How well do first-principles methods describe Heusler TmAg2In?

### Lattice constant a
| source | value | notes |
|---|---|---|
| PBEsol | 6.893 Å | calculated |
| experiment | 6.867 Å | powder |

### Volume
| source | value | notes |
|---|---|---|
| PET-OMat-S (machine-learned potential) | 20.85 Å³/atom | calculated |
| PBE | 20.96 Å³/atom | calculated |
| MACE-MPA-0 (machine-learned potential) | 20.97 Å³/atom | calculated |
| r²SCAN | 20.37 Å³/atom | calculated |
| r²SCAN+rVV10 | 20.56 Å³/atom | calculated |
| PBE+U | 21.91 Å³/atom | calculated |
| PBEsol | 20.47 Å³/atom | calculated |
| experiment | 20.24 Å³/atom | diffraction |